First-principles data

| Crystal | Symmetry | Case | Functional | Remark | Result | experimental value |
|---|---|---|---|---|---|---|
| Co2Ge3 | P-3m1 | - | r²SCAN | the magnetic order is undecided | largest atom-resolved magnetic moment 0.07 Bohr magnetons; saturation magnetic polarisation Js 0.02 T; spin polarization ratio at the Fermi energy (absolute value) 19 %; energy of the lowest non-ferromagnetic order relative to the ferromagnetic state 0.0 meV per magnetic atom | - |
| PdSiO3 | Pmma | - | HSE06+D3 | - | formation enthalpy -1.81 eV per atom | - |
| Ra2ZnTeO6 | Fm-3m | - | NEVPT2 | - | d–d excitation energy to the ³T_2(F) state of nickel(II) 0.65 eV; Ni²⁺ ³T_1(F) absorption band energy 1.13 eV; E(³T_1(P)) of Ni²⁺ 2.87 eV | - |
| La2SnO2 | I4/mmm | - | r2SCAN+rVV10 | - | total magnetic moment per atom 0.00 μB per atom | - |
| Ba2Sb | I4/mmm | - | r2SCAN+rVV10 | - | mass density 5.15 g cm⁻³; formation energy with respect to competing phases 22 meV per atom; E_coh per atom 3.52 eV per atom; N(EF) 0.45 per eV per atom | density 5.23 g/cm³ (La2Sb type, X-ray diffraction) |
| HgPdO2 | C2/m | - | r2SCAN+rVV10 | - | mass density 9.92 g cm⁻³; formation energy with respect to competing phases 50 meV per atom; E_coh per atom 3.20 eV per atom | - |
| Ni3Ge2 | Pmma | - | GGA-PBEsol | - | mass density 8.61 g cm⁻³; formation energy with respect to competing phases 13 meV per atom; N(EF) 0.53 per eV per atom | - |
| Pd3AuS4 | Cmmm | - | r²SCAN | - | cell volume per atom 19.6 A^3/atom | - |
| HfTaBi | P4/nmm | - | r²SCAN | - | K0 44 GPa | - |
| MgZn3TeS3 | P3m1 | - | r2SCAN+rVV10 | - | K0 66 GPa | - |
| KRhGa2 | P4/nmm | - | r2SCAN+rVV10 | - | total magnetic moment per atom 0.00 μB per atom | - |
| MgHf4N2S4 (1 0 1) surface | P2/m | - | r²SCAN | - | surface formation energy 0.91 J/m² | - |
| Sr16PdZr7O32 | P2/m | nonmagnetic calculation | r2SCAN0 | - | formation enthalpy -3.26 eV per atom | - |
| cubic antiperovskite Mg3SbN | - | - | r2SCAN+rVV10 | - | K0 88 GPa | - |
| La12Pd24Zn8Ga | Pm-3m | H_i | r²SCAN | - | binding energy of an extra hydrogen atom to the host lattice 0.61 eV; volume occupied by a single inserted H atom -3.3 Å3; change in total magnetic moment of the cell on adding one H atom 0.00 Bohr magnetons | - |
| SrCuN | P4/mmm | - | r2SCAN+rVV10, with faces that a learned potential relaxed and DFT didn't | - | 5 nm particle formation energy from slabs optimized with a machine learning potential rather than DFT -0.358 eV per atom | - |
| NaTlCd2Te4 | I-42m | - | r2SCAN+rVV10 | - | formation enthalpy -0.48 eV per atom | - |
| NaMg2Hf2Ta11 | P4/mmm | - | r²SCAN | - | formation enthalpy 0.05 eV per atom | - |
| BaSc35As25S10 | Pmm2 | - | r²SCAN | - | modulus of elasticity in shear 59 GPa; elastic modulus (E) 144 GPa | - |
| LaYCoAlO6 (0 1 0) surface | P21 | nonmagnetic calculation | r²SCAN | may be polar | surface formation energy 1.69 J/m² | - |
| Sc4N3 (0001) surface | R-3m | - | r²SCAN | - | WF 4.71 eV | - |
| BaBiO3 | P-1 | - | GGA-PBEsol | - | cell volume per atom 16.7 A^3/atom | BaBiO3 (C2/m): volume 16.42 Å³/atom (diffraction) |
| Na2SrLa2CdTe2O12 | P1 | - | r²SCAN | - | formation enthalpy -2.28 eV per atom | - |
| BeZn2Si3As6 | Fdd2 | - | DD-RSH-CAM with spin-orbit coupling | - | calculated band gap Eg 1.62 eV | - |